half-Heusler ScPtSb in F4̄3m, V_Pt⁰, 24-atom cell, from the pure elements by DFT-PBEsol -> E_f 2.35 eV
NaAuF₄ (sodium tetrafluoroaurate(III)) in I4/mcm, V_F⁰, 24-atom cell by DFT-PBE -> maximum site-projected spin moment 0.519 μ_B
ZrSiO₄ (zirconium orthosilicate) in I4₁/amd by DFT-PBEsol -> theoretical density 4.651 g/cm³, mean nearest-neighbour distance 1.714 Å, a 6.617 Å, c-axis lattice parameter 5.978 Å, mean nearest-neighbour (NN) distance of zirconium for a coordination number of 8 2.196 Å [experimental value: density = 4.7 g/cm³ (zircon, mineral), a = 6.61, c = 6.01 Å (zircon)]
Mg3P2 in P-3m1, (11-20) surface, 6.2 Å film by LAK (remark: doubtful: it includes the strain energy of another functional's geometry) -> surface energy per unit area 0.96 J/m²
YScAlN₃ (112̄0) in P3m1, 4.8 Å film by DFT-PBE -> CBM depth below vacuum 2.78 eV
alpha-Ti in P63/mmc by DFT (r2SCAN) -> DOS near E_F (about ±0.4 eV) 1.075 states/eV per atom
CoWP in Pnma, (001) surface, 13.4 Å film by vdW-DF (remark: doubtful: the average over energy may be far from the value at the Fermi level itself, and can even change the other way) -> DOS near E_F (about ±0.2 eV) 0.660 states/eV per atom
GeSc₂Te₄ in I4̄m2 by mBJ -> calculated E_gap 0.50 eV
BaNCSCl (010) in P2₁/m, 11.4 Å film by DFT-PBEsol -> surface energy per unit area 0.30 J/m²
Cs₂TiBrICl₄ (100) in I4mm, 3.7 Å film by DFT-PBE -> calculated smallest direct gap 1.660 eV
TiMo₃S₆Se₂ in Cm, two-dimensional (2D) nanosheet, 1 layer by PET-MAD-S 1.6+D3(BJ) (machine-learned potential) -> E_f -0.99 eV/atom
ordered Ta₀.₂₅Nb₀.₇₅As₀.₂₅P₀.₇₅ (010) in Cm, 6.7 Å film by DFT-PBEsol -> surface energy per unit area 2.81 J/m²
W₃Ge₂Si₄ in C2/m by DFT-PBEsol -> a 12.13 Å, b lattice parameter 4.579 Å, c-axis lattice parameter 4.579 Å, theoretical density 10.76 g/cm³, mean nearest-neighbour distance 2.599 Å, angle β between the conventional lattice vectors a and c 100.9 deg
ordered W₀.₅Mo₀.₅Te₀.₅Se₁.₅ in P1, Sb_Se (site 3 of 6), 1 in 12 by r2SCAN+rVV10 -> ΔE_sub 2.08 eV
InS (indium(II) sulfide) in P6₃/mmc by PBE+D3(BJ) -> cell volume per atom 26.4 Å^3/atom [experimental value: InS (Pnnm): volume = 23.29 Å³/atom (diffraction)]
CuZnS₂ (112̄0) in P3m1, 5.5 Å film by DFT-PBE -> DOS near E_F (about ±0.2 eV) 0.840 states/eV per atom
Au₂PTe₃I₂ in Pm, under -1% of biaxial strain in the (001) plane (on the ordered crystal's own axes) by DFT-PBE -> a 4.537 Å, b lattice parameter 4.027 Å, c-axis lattice parameter 13.31 Å
Na2LiGa3S3Se3 in P31m, (10-10) surface, 16.7 Å film by DFT-PBE (remark: doubtful: the cells may differ in a second way, such as a distortion that only some of them made, so their differences needn't come from the stated change) -> surface energy per unit area -0.23 J/m²
ordered AlSb₀.₂₅As₀.₅P₀.₂₅ in P4̄2m by PBEsol+D3(BJ) -> hole conductivity effective mass (directional harmonic mean) 0.207 m₀
demicheleite-(I) (bismuth sulfide iodide) in Pnma, (010) surface plane, 4.2 Å film by DFT (r2SCAN) -> mean nearest-neighbour distance 2.730 Å, geometric slab thickness excluding atomic radii 3.372 Å, shortest interatomic contact 2.527 Å
ordered Ge₀.₉Si₀.₁ in Cm, V_Ge⁰ (site 7 of 9), 30-atom cell, Si-rich by rSCAN (remark: doubtful: it includes the strain energy of another functional's geometry) -> E_f 2.40 eV
Al₂Se₃ (aluminium selenide) in Cc, (010) surface plane, 6.7 Å film by DFT (r2SCAN) -> CBM depth below vacuum 3.60 eV
Ga3Al3AsSb5 in Cm by DFT (LDA) -> mean nearest-neighbour (NN) distance of aluminum for a coordination number of 4 2.608 Å
HfZr₂S₆ in P3̄m1, Zr_Hf⁰, 36-atom cell, from the pure elements by r2SCAN+rVV10 (remark: doubtful: it includes the strain energy of another functional's geometry) -> E_f 0.07 eV
ordered In₀.₅Sc₀.₅N in Pmmn by DFT (LDA) -> cell volume per atom 11.6 Å^3/atom
SrZnPF in P4/nmm, Ge_P, 1 in 8 by DFT-PBEsol (remark: doubtful) -> total spin moment m_s of the cell 0.332 μ_B, maximum site-projected spin moment 0.060 μ_B
VCoSi, (110)-oriented film, about 12 Å thick (on the ordered crystal's own axes), with Ga for the outermost Si by DFT (r2SCAN) (remark: doubtful) -> work function φ 4.75 eV
B1 hafnium mononitride, P_N, 1 in 16 by DFT-PBEsol -> DOS near E_F (about ±0.4 eV) 0.301 states/eV per atom
In₄GaBAl₂Sb₈ in Cm by DFT-PBE -> mixing energy relative to In₂GaAlSb₄ and In₂BAlSb₄ in the Pm structure 3.186 meV/atom
hexagonal tungsten silicide by PET-OMat-S (machine-learned potential) -> cell volume per atom 13.6 Å^3/atom [experimental value: WSi2 (I4/mmm): volume = 13.48 Å³/atom (diffraction)]
ordered K₀.₄Na₀.₆Cl in I4/mmm by DFT (r2SCAN) -> cell volume per atom 26.1 Å^3/atom
PtAg₃Cu₄ (112̄0) in R3m, 6.8 Å film by DFT-PBEsol -> DOS near E_F (about ±0.2 eV) 0.331 states/eV per atom